Measurements on InSb (F-43m) find a band gap of 0.17 eV (ZnS type, 298 K). We ran HSE06+D3 on zinc-blende indium antimonide and found that its calculated smallest direct gap is 0.60 eV.

When EuIrGe3 (I4mm) is calculated with BEEF-vdW, the spin contribution to the Eu magnetic moment is 6.78 Bohr magnetons.

We ran vdW-DF3-opt2 on Fe2BP3O12 (No. 176) and found that its spin contribution to the Fe magnetic moment is 3.74 Bohr magnetons.

When MgIn2S4 (Imma) is calculated with revTPSS (remark: in the model cell's axes, which needn't be the real crystal's), the stiffness matrix element C11 is 119 GPa, the stiffness matrix element C12 is 36.4 GPa, the stiffness matrix element C13 is 61.4 GPa, the stiffness matrix element C33 is 88.6 GPa, the stiffness matrix element C44 is 37.9 GPa and the stiffness matrix element C66 is 13.8 GPa.

As measured, Cs2MgGe3Se8 (P212121) has a volume of 30.95 Å³/atom (293 K, diffraction). We ran r²SCAN+D4 on Cs2MgGe3Se8 (No. 19) and found that its V/N is 31.5 Å3/atom.

In the lab, Re (P63/mmc) shows a bulk modulus of 372 GPa (298 K, isothermal). When hcp rhenium (No. 194) is calculated with revPBE, the K0 is 359 GPa.

When CaSe (Fm-3m) is measured, the band gap is 3.85 eV. When NaCl-type calcium selenide (after r2SCAN+rVV10 structural relaxation) is calculated with r²SCANh, the calculated band-gap energy is 3.06 eV.

Measurements on VMoO5 (P4/n) find a volume of 13.30 Å³/atom (diffraction). We ran optB88-vdW on vanadyl molybdate (No. 85) and found that its V/N is 13.5 Å3/atom.

When ZrCl4 (P2/c) is measured, the formation enthalpy is -980.5 kJ/mol (single crystal, 298 K). When zirconium tetrachloride (No. 13) is calculated with optB88-vdW, the heat of formation is -2.08 eV per atom.

We ran r²SCANh on Zn2PN3 (Cmc21) and found that its calculated smallest direct gap is 4.76 eV.

In the lab, Co4Nb2O9 (P-3c1) shows a volume of 10.96 Å³/atom (diffraction). We ran r²SCAN+U on corundum-type Co4Nb2O9 and found that its V/N is 10.9 Å3/atom.

Experiment gives Ni3S4 (Fd-3m) a volume of 15.10 Å³/atom (diffraction). We ran PBE+D3 on trinickel tetrasulfide (No. 227) (remark: D3 may have made this false) and found that its V/N is 14.7 Å3/atom.

When cristobalite-type BPO4 (I-4) is calculated with vdW-DF3-opt2, the heat of formation is -2.41 eV per atom.

We ran DFT (r2SCAN) on SnP2S6 (No. 146) and found that its cohesive energy E_coh is 3.43 eV per atom.

Experimentally, CeN (Fm-3m) has a formation enthalpy of -78.2 kcal/mol (298 K). When cerium nitride (No. 225) is calculated with DFT (PBE), the heat of formation is -1.47 eV per atom.

In experiments on CrSi2 (P6222), the formation enthalpy is -24 kcal/mol, or -0.347 eV/atom (C40). We ran DFT (r2SCAN) on C40 CrSi2 (P6222) and found that its heat of formation is -0.25 eV per atom.

We ran RPBE on potassium trihydrogen selenite (No. 60) and found that its unit-cell parameter a is 17.577 Å, its lattice constant b is 6.917 Å and its unit-cell edge length c is 6.907 Å.

Experiment gives BaMoO4 (I41/a) an optical gap of 4.3 eV (scheelite, powder, solid-state synthesis at 900 C, crystallite size 154 nm, UV-Vis absorption). We ran RPBE on tetragonal barium molybdate and found that its calculated smallest direct gap is 4.04 eV.

We ran rev-vdW-DF2 on NiSO4·H2O (No. 15) and found that its heat of formation is -1.17 eV per atom.

Experimentally, Hf (P63/mmc) has a bulk modulus of 112.9 GPa (hcp (alpha), high-pressure XRD). When hcp hafnium (No. 194) is calculated with DFT (r2SCAN), the K0 is 113 GPa.

When K2ZnSn2Se6 (tetragonal) is measured, the band gap is 1.71 eV. We ran HSEsol on K2ZnSn2Se6 (No. 130) and found that its calculated band-gap energy is 2.54 eV.

Experimentally, BP (F-43m) has a smallest direct gap of 4.25 eV (film, photo- and electroreflectance). When zinc-blende boron phosphide (r2SCAN-optimized structure) is calculated with QSGW with the vertex, the calculated smallest direct gap is 4.61 eV.

Experimentally, CdGa2S4 (I-4) has a smallest direct gap of 3.25 eV (thiogallate, 300 K, forbidden transition, optical). We ran CAM-B3LYP on defect chalcopyrite CdGa2S4 (I-4) (on the r2SCAN structure) and found that its calculated smallest direct gap is 5.97 eV.

We ran HSE06+D3 on Mo2BC (Cmcm) and found that its unit-cell parameter a is 3.049 Å, its lattice constant b is 17.148 Å and its unit-cell edge length c is 3.014 Å.

Measurements on Tl (P63/mmc) find a volume of 28.57 Å³/atom (297 K, diffraction). We ran revTPSS on hexagonal close-packed thallium and found that its V/N is 28.6 Å3/atom.

In experiments on Na2SO4 (Fddd), a = 5.868, b = 9.829, c = 12.302 Å (diffraction, on the paper's own axes). We ran r²SCANh on thenardite (Na2SO4) (Fddd) and found that its unit-cell parameter a is 5.843 Å, its lattice constant b is 9.713 Å and its unit-cell edge length c is 12.234 Å.

In experiments on IrSe2 (Pnma), the optical gap is 1.0 eV (300 K, direct, approximate). We ran r²SCAN0 on IrSe2 (Pnma) (on the r2SCAN structure) and found that its calculated band-gap energy is 1.44 eV.

In the lab, Nb (Im-3m) shows a bulk modulus of 169 GPa (bcc). When body-centered cubic niobium is calculated with rev-vdW-DF2, the K0 is 177 GPa.

When Co2B (I4/mcm) is calculated with BEEF-vdW, with its ensemble's spread, the heat of formation is -0.20 eV per atom.

We ran rev-vdW-DF2 on Ba2SmInTe5 (Cmc21) (remark: 4f levels left out) and found that its calculated band-gap energy is 0.55 eV.

When Heusler Ru2MnGa is calculated with r²SCAN+rVV10, the V/N is 13.1 Å3/atom.

We ran SCAN on cesium manganese bromide (No. 194) (remark: in its own antiferromagnetic order) and found that its net magnetization is 0.00 μB per atom.